monoclinic KNaH2Te2 (No. 6), uniaxial [010] strain of +3.6%, laterally clamped by PBE => electron band mass 0.31 m₀
orthorhombic Al2In2BiAs2Sb (No. 25), -2% uniaxial strain parallel to [010] by PBE => cell volume per atom 30.2 A^3/atom
monoclinic Mg5CuO6 (No. 8) by PBEsol => mean Cu-site bond distance (CN = 5) 2.048 Å
Ga3AlP4 (P3m1), +2% uniaxial strain along [0001], other dimensions held by rSCAN => m_h* (harmonic average over directions) 0.296 m₀, E(ε) − E(0) 4.812 meV per atom, stress along the uniaxial loading direction (positive for tension) 3.783 GPa
orthorhombic Sr3Fe2O5 (No. 71), (001) biaxial strain, ε = +1% by PBEsol (remark: doubtful) => E(ε) − E(0) 2.001 meV per atom
tetragonal HfSi5N8 (No. 82) by PBEsol (remark: doubtful) => m_h* (harmonic average over directions) 1.921 m₀
monoclinic Hf2Pt2S7Se (No. 8) by PBE => density 6.620 g/cm³, mean distance to the closest neighbouring atom 2.445 Å, a-axis length 12.15 Å, b lattice parameter 7.363 Å, cell parameter along the c axis 7.278 Å, β (conventional cell) 126.0 deg
Hf5CN4 (I4/m) by PBE => cell volume per atom 11.9 A^3/atom
NbW2S5Se, freestanding sheet by r2SCAN (remark: doubtful) => work function Φ 5.92 eV
WMoTe4 (Pm) by PBE+D3(BJ) => cell volume per atom 24.5 A^3/atom
rhombohedral copper(I) aluminate (No. 160), external pressure of 4.5 GPa by PET-OMat-S (machine-learned potential) => cell volume per atom 9.6 A^3/atom; vs expt.: CuAlO2 (R-3m) at ambient pressure: volume 10.04 Å³/atom (diffraction)
tetragonal NaCuS (No. 129), (001) biaxial strain, ε = +1% by WC => electron band mass 0.10 m₀
trigonal ScInYN3 (No. 164), (0001) biaxial strain, ε = +0.75% by MACE-MPA-0+D3(BJ) (machine-learned potential) => E(ε) − E(0) 1.782 meV per atom, average in-plane normal stress (+ tensile, − compressive) 2.928 GPa
M'-YTaO4 (P2/c) by PBEsol => calculated minimum direct band gap 4.426 eV; vs expt.: YTaO4 (C2/c): band gap 5.0 eV (transmittance)
tetragonal Ti2Nb2VN5 (No. 107) by PBEsol => calculated energy band gap 0.00 eV
monoclinic HfZr4VN6 (No. 6) by r2SCAN => magnetic moment 0.01 μB/atom